We ran DFT (PBE) on Mg6Zn5In (space group Imm2) and found that its calculated bandgap is 0.00 eV.
When a neutral Vac(Se) center (5-fold site) in La4Se3O4 (space group Amm2) (33-atom simulation cell) is calculated with DFT (PBEsol), the calculated largest spacing between adjacent energy levels near the Fermi level is 1.106 eV and the calculated E_LUMO − E_HOMO is 1.106 eV. In experiments on undoped La4Se3O4 (Amm2), the optical gap is 1.9 eV (roughly, at an unstated temperature, by diffuse reflectance).
We ran optB88-vdW on a neutral Vac(Pt) center in SnPtSSe3 (space group P3m1) (24-atom simulation cell) (remark: doubtful) and found that its density of states within about 0.4 eV of the Fermi energy is 0.305 states/eV per atom.
We ran HSE06 hybrid DFT on YSc2InN4 (space group I-4m2) and found that its calculated bandgap is 1.78 eV.
We ran PET-OMAD-S (machine-learned potential) on MoGeSi(110) (space group I4mm) (t_film = 4.6 Å) and found that its surface energy per unit area is 1.87 J m⁻².
When a nanosheet of CdI2-type PtO2 (layer count 4) is calculated with r²SCAN+D3(BJ), the electron affinity (EA) is 5.56 eV.
When a neutral Vac(In) center (site 3 of 3) in ordered In0.5Al0.5N (space group P3m1) (36-atom supercell, referenced to the pure elements) is calculated with PW91 (remark: doubtful: it includes the strain energy of another functional's geometry), the E_form is 5.58 eV.
We ran DFT (PBEsol) on TiRuO4 (space group I41md) and found that its K0 is 255 GPa.
We ran DFT-LDA on a sheet of MoWS4 (space group Cm) (2 layers) and found that its hole conductivity effective mass (directional harmonic mean) is 0.958 m_e.
We ran DFT (PBE) on B1 CsI(110) (t_film = 13.9 Å) and found that its average nearest-neighbor distance is 3.843 Å, its slab thickness between the outermost nuclei is 10.98 Å and its shortest interatomic distance is 3.803 Å.
When a neutral Vac(Ta) center in TaSi2 (space group P3112) (27-atom simulation cell) is calculated with DFT (PBE), the average nearest-neighbor outward relaxation at the defect site is -0.076 Å and the maximum displacement of a host atom from its unrelaxed position is 0.171 Å.
When ordered Sn0.125Si0.375Ge0.5 (space group C2) is calculated with DFT (PBEsol), the length of lattice vector a is 8.040 Å, the length of lattice vector b is 22.60 Å and the unit cell dimension c is 5.681 Å.
We ran HSE06 hybrid DFT on half-Heusler ScAuSn (space group F-43m) and found that its calculated bandgap is 0.32 eV.
We ran AM05 on orthorhombic MgSiN2(100) (space group Pna21) (t_film = 5.3 Å) and found that its VBM depth below vacuum is 4.66 eV.
We ran vdW-DF-cx on the (11-20) surface of hexagonal Y2O2S (space group P-3m1) (5.6 Å film) and found that its VBM depth below vacuum is 3.93 eV.
When ordered Ga0.5Al0.5As0.5Sb0.5 (space group P3m1) is calculated with DFT (PBEsol), the length of lattice vector a is 4.180 Å and the unit cell dimension c is 6.875 Å.